DFT results

When the (001) face of Pb₄SSe₃ in P2₁/m, monoclinic (12.1 Å thick film) is calculated with HISS, the calculated minimum vertical band gap is 1.748 eV.
When the (010) face of MgSe₂TeZn₂ in Cm, monoclinic (6.2 Å thick film) is calculated with HSE06, the calculated minimum vertical band gap is 3.074 eV.
When the (100) surface of GaAl2As3 in Pmn21 (4.0 Å film) is calculated with HSE06, the calculated minimum vertical band gap is 2.709 eV.
We ran HISS on an ultrathin sheet of SSeW in Pm, monoclinic (1L) and found that its calculated minimum vertical band gap is 2.213 eV and its reciprocal of the direction-averaged inverse hole effective mass is 0.354 m_e. Experimentally, SSeW (alloy, P63/mmc) has an optical gap of 1.77 eV (1 layer, micro-photoluminescence peak).
We ran PBEsol on the (11-20) face of Mg₂PbS₃ in P-3m1, trigonal (3.8 Å thick film) and found that its calculated minimum vertical band gap is 2.741 eV.
When BeHgS₂ in I-42d, tetragonal is calculated with PBEsol+D3(BJ), the calculated minimum vertical band gap is 1.497 eV.
When O₇Sr₂Ta₂ in C2/m, monoclinic is calculated with vdW-DF3-opt1, the calculated minimum vertical band gap is 4.707 eV. Experiment gives O7Sr2Ta2 (Cmcm) a band gap of 4.6 eV.
When the (110) surface of PbSe2 in Pa-3 (5.1 Å film) is calculated with HSE06, the calculated minimum vertical band gap is 1.818 eV.
When Br₅SbSr₄ in C2/m, monoclinic is calculated with HSE06, the calculated minimum vertical band gap is 2.247 eV.
When the (11-20) face of GeIn₂STe₂ in P3m1, trigonal (4.1 Å thick film) is calculated with HSE06, the calculated minimum vertical band gap is 1.200 eV.
We ran r2SCAN+D3(BJ)-ATM on the (010) face of Rb₂Se₄Sn₂Sr in C2/m, monoclinic (4.2 Å thick film) and found that its calculated minimum vertical band gap is 1.426 eV.
We ran HSE06 on the (110) surface of ZnO in I4/m (11.6 Å film) and found that its calculated minimum vertical band gap is 3.039 eV. When bulk ZnO (P63mc) is measured, the band gap is 3.4 eV (0 K).
We ran PBEsol on the (100) face of Br₂Li₄O in I4/mmm, tetragonal (9.7 Å thick film) and found that its calculated minimum vertical band gap is 4.032 eV.
We ran SG4 on the (100) face of LiO₄RbW in I-4, tetragonal (5.8 Å thick film) and found that its calculated minimum vertical band gap is 4.861 eV.
We ran HSE06+D3 on an ultrathin sheet of BiSb₂ScSe₆ in Cm, monoclinic (2L) and found that its calculated minimum vertical band gap is 1.157 eV and its reciprocal of the direction-averaged inverse hole effective mass is 0.914 m_e.
When HgSe in Pmmn, orthorhombic is calculated with HISS+SOC, the calculated minimum vertical band gap is 0.547 eV. In the lab, HgSe (F-43m) shows a band gap of 0.0 eV (zero-gap material).
We ran HSE06 on Cd₃SSe₂ in P6₃mc, hexagonal and found that its calculated minimum vertical band gap is 1.615 eV.
When BF₆InSr in P1, triclinic is calculated with LDA, the calculated minimum vertical band gap is 2.992 eV.
When the (100) surface of ZnIn2SnSb4 in I-42m (12.8 Å film) is calculated with HSE06, the calculated minimum vertical band gap is 0.839 eV.
We ran HISS on NaO₄S in P-1, triclinic and found that its calculated minimum vertical band gap is 8.087 eV.
When the (100) face of AgO₄VZn in I-4, tetragonal (12.6 Å thick film) is calculated with HISS, the calculated minimum vertical band gap is 4.702 eV.
We ran HISS on the (101) face of P₂SrZn₂ in I4/mmm, tetragonal (11.2 Å thick film) and found that its calculated minimum vertical band gap is 2.021 eV. In experiments on bulk P2SrZn2 (P-3m1), the smallest direct gap is 1.89 eV (powder, diffuse reflectance).
When CsHIF7 in P-1 is calculated with HSE06, the calculated minimum vertical band gap is 6.633 eV.
When the (11-20) surface of SrPb2Te3 in P-3m1 (9.2 Å film) is calculated with HSE06, the calculated minimum vertical band gap is 2.221 eV.
When an ultrathin sheet of BrPoSc in Pmmn, orthorhombic (2L) is calculated with HSEsol, the calculated minimum vertical band gap is 1.036 eV.
When MoN₃Y in C2/c, monoclinic is calculated with N12, the calculated minimum vertical band gap is 2.235 eV.
When the (010) face of Cd₃HgS₃Se in Cm, monoclinic (10.4 Å thick film) is calculated with HSEsol, the calculated minimum vertical band gap is 2.128 eV.
When an ultrathin sheet of I₂Sr in R-3m, rhombohedral (3L) is calculated with HISS, the calculated minimum vertical band gap is 5.562 eV.
When CaF2-type N₂U is calculated with r²SCAN, the calculated minimum vertical band gap is 1.068 eV.
We ran HISS on O₂Y in C2/m, monoclinic and found that its calculated minimum vertical band gap is 6.724 eV.
We ran GW (G0W0@r2SCAN) on the (010) face of As₂BaCdSr in Cmc2₁, orthorhombic (8.7 Å thick film) and found that its calculated minimum vertical band gap is 1.579 eV.
We ran r2SCAN+D4 on Hg₃Te₅Zn₂ in Imm2, orthorhombic and found that its calculated minimum vertical band gap is 0.246 eV.